Calculated properties

- ordered Sn₀.₃₇₅Si₀.₆₂₅ (R3m): PET-OMAD-S (machine-learned potential) lowest zone-center optical phonon frequency (negative if imaginary) 36.55 1/cm
- TaW (P2/m): r2SCAN average volume per atom 16.8 Å³/atom
- ordered Si₀.₅Sn₀.₃₇₅Ge₀.₁₂₅ (P4̄3m): r2SCAN average volume per atom 25.7 Å³/atom
- Ba₃SnTi₂O₉ (P4/mmm), +1% biaxial strain in the (100) plane, other dimensions held: PBE mean NN distance 2.191 Å, shortest Sn nearest-neighbour distance 2.039 Å, longest Sn–neighbour distance in the first coordination sphere 2.160 Å
- ZnAlC (F4̄3m): optB88-vdW N(EF) 0.551 states/eV per atom, mean carrier speed at the Fermi energy 6.962 10⁵ m/s
- cubic argentous oxide: PBE (remark: doubtful: the gap is so narrow that the bands may be crossed or inverted) computed minimum direct band gap 0.040 eV [experiment: band gap 1.4 eV]
- WZ indium(III) phosphide: LDA average volume per atom 24.6 Å³/atom [experiment: InP (F-43m): volume 25.03 Å³/atom (diffraction)]
- Mg2Sn2Se3S (I4/mmm), at 1 GPa: r2SCAN (remark: doubtful) mean density of states in a window of roughly ±0.2 eV centred on EF 0.034 states/eV per atom
- ordered Sn₀.₅Ge₀.₅O₂ (P4̄2₁m): PET-MAD-S 1.6+D3(BJ) (machine-learned potential) modulus of rigidity (Hill average) 115.2 GPa, Young's modulus E in the Hill approximation 294.4 GPa, elastic stiffness constant C11 278.2 GPa, elastic stiffness constant C12 177.8 GPa, elastic stiffness constant C13 157.8 GPa, elastic stiffness constant C33 499.3 GPa
- Ag₁₁CuSn₄ (Pmm2), +1.2% biaxial strain in the (001) plane: PET-MAD-S 1.6 (machine-learned potential) average volume per atom 18.6 Å³/atom
- Y₃AlO₆ (R3): MACE-MPA-0 (machine-learned potential) elastic stiffness constant C44 71.06 GPa, ν (Hill average) 0.303, speed of sound (longitudinal, polycrystalline) 6.970 km s⁻¹, aggregate shear-wave velocity VS 3.705 km s⁻¹, ΘD (elastic) 524.1 K
- InGaNAs (Pmm2): PBEsol longest N–neighbour distance in the first coordination sphere 2.224 Å
- WO3 (P4/nmm), +1.5% biaxial strain in the (001) plane: PBEsol E(ε) − E(0) 8.967 meV per atom, average in-plane stress (σxx + σyy)/2 (tensile > 0) 7.157 GPa
- In₂GaAlO₆ (Cm): LDA orientationally averaged effective hole mass (harmonic average) 3.071 m0
- NbTaCSi (R3m): PBEsol mean density of states in a window of roughly ±0.2 eV centred on EF 0.667 states/eV per atom, mean carrier speed at the Fermi energy 5.086 10⁵ m/s
- ZrMoMnOs (I4̄m2): PBE mean density of states in a window of roughly ±0.4 eV centred on EF 0.929 states/eV per atom, highest spin magnetic moment among all atomic sites 1.537 μ_B